DFT results

Formula, Space group, Method, Volume [Å³ per atom], observed
cubic Co, "Fm-3m, no. 225", DFT (PBE), 10.9, "volume 11.13 Å³/atom (291 K, diffraction)"